Computed values

When hexagonal Al2Li3La [#191] (+1% strain along the [11-20] axis, no transverse cell relaxation) is calculated with sX-LDA (remark: doubtful: the cells may differ in a second way, such as a distortion that only some of them made, so their differences needn't come from the stated change), the density of states within about 0.2 eV of the Fermi energy is 0.647 states/eV per atom.
When orthorhombic InZr4Hf [#65] is calculated with rev-vdW-DF2, the density of states within about 0.2 eV of the Fermi energy is 1.132 states/eV per atom.
When monoclinic WNbTaHfC4 [#8] (uniaxially strained by -1.5% along [001]) is calculated with GGA-PBEsol, the V/N is 10.9 Å3/atom.
When orthorhombic ordered NbSn1.5Ge0.5 [#43] (uniaxially strained by -1.2% along [001]) is calculated with HSE06 hybrid DFT, the calculated band gap is 0.00 eV.
When Ti2Co [I4/mmm] (-1.2% uniaxial strain along [110]) is calculated with HSE06 hybrid DFT, the V/N is 14.7 Å3/atom. As measured, unstrained Ti2Co (Fd-3m) has a volume of 12.70 Å³/atom (diffraction).
We ran r2SCAN meta-GGA on tetragonal Ga4ZnLiCo6 [#139] (ε_biax = +0.5% in the (100) plane) and found that its V/N is 11.4 Å3/atom.
When triclinic ordered AgGaS0.5Se1.5 [#1] (P1-type order, 50% pairs of dissimilar atoms) is calculated with GGA-PBEsol, the calculated band gap is 0.00 eV.
When trigonal Cd2PbSe3 [#156] is calculated with PBEsol+D3(BJ), the calculated band gap is 0.75 eV.